Computed values

| formula | symmetry | system | method | result | experimental value |
|---|---|---|---|---|---|
| Ag2O3 | Fdd2 | point defect Cr_Ag, substituted fraction x = 1/12 | r2SCAN+rVV10 | computed widest gap near the Fermi level 0.338 eV; computed gap between filled and empty levels 0.000 eV | - |
| ordered GeS0.25Te0.75 | Cm | neutral point defect V_Te (site 1 of 4), 32-atom simulation cell | HISS+SOC | computed widest gap near the Fermi level 0.663 eV; computed gap between filled and empty levels 0.663 eV | - |
| ZnMnSr2O2S2 | Cm | neutral point defect V_Mn, 32-atom simulation cell | HSE06 | computed widest gap near the Fermi level 1.918 eV; computed gap between filled and empty levels 0.669 eV; net spin moment of the cell 5 μB; largest spin moment on one atom 4.130 μB | - |
| Co3Se4O10Cl2 | C2/m | - | PBE0 | computed widest gap near the Fermi level 4.971 eV; computed gap between filled and empty levels 4.971 eV; largest spin moment on one atom 2.698 μB | - |
| ordered K0.5Na0.5AuSe | Amm2 | neutral point defect Na_i, 24-atom simulation cell | BLYP | computed widest gap near the Fermi level 0.911 eV; computed gap between filled and empty levels 0.000 eV | - |
| Cd5Hg2ZnS8 | P1 | neutral Hg-on-Cd antisite (site 4 of 5), 32-atom cell | GAM | computed widest gap near the Fermi level 1.089 eV; computed gap between filled and empty levels 1.089 eV | - |
| In2AcRbBr6 | R3 | point defect Tl_In (site 1 of 2), substituted fraction x = 1/6 | B3PW91 | computed widest gap near the Fermi level 4.489 eV; computed gap between filled and empty levels 4.489 eV | - |
| BiBr | P-1 | - | GW (G0W0@r2SCAN) | computed widest gap near the Fermi level 1.198 eV; computed gap between filled and empty levels 1.198 eV | BiBr (C2/m): band gap 0.26 eV (4.2 K, scanning tunnelling spectroscopy away from step edges) |